DFT results

## lithium hydride in No. 160, -1.5% equibiaxial strain in (0001)
DFT-PBEsol results
wavenumber of the lowest-lying optical phonon at the Brillouin zone centre (negative if imaginary): 225.8 cm⁻¹
mean high-frequency relative permittivity: 4.409
zero-frequency electronic refractive index (directional average): 2.100
refractive index difference ne − no: 0.037
experiment: unstrained LiH (Fm-3m): electronic permittivity = 3.6 (table mostly at 300 K), refractive index = 1.9 (prism indices at 436-589 nm extrapolated to infinite wavelength)

## ZrNbGe2Sb2 in P4mm
rev-vdW-DF2 results
E_form: -0.4 eV atom⁻¹

## Zn2SnBe2S5 in No. 44
DFT-r2SCAN results
conduction-band effective mass: 0.44 m0

## NiIrW2 in No. 25
SevenNet-l3i5 (machine-learned potential) results
remark: without LO-TO splitting
highest Γ-point phonon frequency: 222 cm⁻¹

## BiScBa2O6 in No. 148
DFT-r2SCAN results
remark: doubtful
total (electronic + ionic) dielectric constant: 27

## PtV in No. 123
PET-OMat-S (machine-learned potential) results
wavenumber of the lowest-lying optical phonon at the Brillouin zone centre (negative if imaginary): 166.8 cm⁻¹

## AlIn2Zr in No. 119
DFT-HSE06 results
wavenumber of the lowest-lying optical phonon at the Brillouin zone centre (negative if imaginary): 77.59 cm⁻¹

## silver aluminum telluride in No. 31, +1.6% equibiaxial strain in (100)
DFT-r2SCAN results
maximum first-shell Al–neighbour separation r_max: 2.741 angstrom
lattice strain perpendicular to the (100) planes: -1.423 %

## Mn2Bi in P4/nmm
SevenNet-l3i5 (machine-learned potential) results
remark: not the ground state
wavenumber of the lowest-lying optical phonon at the Brillouin zone centre (negative if imaginary): 71.43 cm⁻¹

## ZrTiZn in P4/mmm
DFT-PBEsol results
cell volume per atom: 18 Å^3/atom

## CuAlSnSe4 in I-4, +2% biaxial strain in the (001) plane
DFT-HSE06 results
calculated energy gap: 1.8 eV
experiment: unstrained CuAlSnSe4 (tetragonal): band gap = 1.9 eV

## HgPb2SeTe2 in No. 1
DFT-r2SCAN results
wavenumber of the lowest-lying optical phonon at the Brillouin zone centre (negative if imaginary): 28.22 cm⁻¹

## ordered Sc0.5In0.5N in No. 166, +2.4% (0001) biaxial strain, out-of-plane dimension fixed
DFT-PBEsol results
calculated direct band gap: 2.074 eV

## BiGaO4 in No. 65
DFT-HSE06 results
cell volume per atom: 12 Å^3/atom

## In2Ga2S3Se in P3m1
DFT (LDA) results
K0: 34 GPa

## Al2CuMo in No. 123
HISS results
magnetization M: 0.2 μB per atom

## Zn2Pt3NiLa4 in No. 8
PET-OMat-S (machine-learned potential) results
E_form: -0.8 eV atom⁻¹

## YZrCo3Al in R3m
DFT-PBEsol results
DOS within ~0.4 eV of EF: 1.058 states/eV per atom
largest normal-mode wavenumber at the simulation cell's Brillouin-zone center: 408.1 cm⁻¹
mixing energy relative to Zr2Co3Al and Y2Co3Al in the R-3m structure: 30.34 meV per atom

## CuAg2SbTe4 in No. 121
DFT-r2SCAN results
wavenumber of the lowest-lying optical phonon at the Brillouin zone centre (negative if imaginary): 36.89 cm⁻¹

## IrNaS2 in No. 164
DFT-HSE06 results
calculated direct band gap: 2.420 eV
hole effective mass mh* harmonically averaged over directions: 0.936 m0

## Pt3TeSSe4 in P3m1
r2SCAN+D3(BJ) results
calculated energy gap: 0.0 eV

## KFrI2 in No. 166
DFT-r2SCAN results
remark: without LO-TO splitting
highest Γ-point phonon frequency: 104 cm⁻¹

## NaSr2AcTe2Se2 in P2/m, +1% uniaxial strain along [010]
DFT-PBEsol results
cell volume per atom: 33 Å^3/atom

## Ca2O2Br2Cl in No. 8
DFT-r2SCAN results
cell volume per atom: 23 Å^3/atom

## ordered Sr0.25Ca0.75Te0.5S0.5 in No. 65, +1.5% (001) biaxial strain, out-of-plane dimension fixed
rVV10 results
calculated direct band gap: 1.763 eV

## WSi3C4 in No. 38, -4.5% equibiaxial strain in (001)
GFN1-xTB (tight binding) results
remark: without LO-TO splitting
highest Γ-point phonon frequency: 812 cm⁻¹

## LuCuOS in Cmme
AM05 results
hole effective mass mh* harmonically averaged over directions: 0.420 m0

## ordered SnPtS3.5Te0.5 in No. 8, strained +5.4% in shear between [001] and [010]
DFT-HSE06 results
wavenumber of the lowest-lying optical phonon at the Brillouin zone centre (negative if imaginary): 71.28 cm⁻¹

## AgY2NaSe4 in No. 10, under an applied pressure of 1 GPa
DFT-r2SCAN results
cell volume per atom: 24 Å^3/atom

## PbYGe in No. 6
r2SCAN+SOC results
cell volume per atom: 25 Å^3/atom

## InIr2Sc3 in No. 123
PET-OMAD-S (machine-learned potential) results
second-order elastic constant C44: 68.32 GPa
Poisson's ratio (Hill): 0.283
polycrystalline longitudinal sound velocity: 4.253 km/s
transverse elastic wave velocity in the polycrystal: 2.340 km/s
θD^el: 295.6 K

## ZnRu2Y2 in No. 71, strained +2.4% in shear between [010] and [100]
DFT (LDA) results
DOS within ~0.2 eV of EF: 0.804 states/eV per atom
elastic strain energy: 1.524 meV per atom
shear stress: 1.115 GPa